According to r2SCAN, Ag$_{2}$TeS$_{3}$ [Cc, #9] has a cell volume per atom of 23.7 Å^3/atom. Measurements on Ag2TeS3 (Cc) find a volume of 22.90 Å³/atom (diffraction).